- BaSrTeSe (11-20) surface in R3m, no. 160: r2SCAN+rVV10 surface energy 0.75 J/m2
- spinel CdGa2O4: DFT (r2SCAN) shear modulus 58 GPa, Young's modulus 158 GPa
- V2O5 in Pmc21, no. 26: DFT (r2SCAN) volume 15.0 Å³/atom; vs experimental value: V2O5 (Pmmn): volume = 12.91 Å³/atom (diffraction)
- SrO2 in Immm, no. 71: DFT (r2SCAN) volume 15.2 Å³/atom; vs experimental value: SrO2 (I4/mmm): volume = 13.76 Å³/atom (diffraction)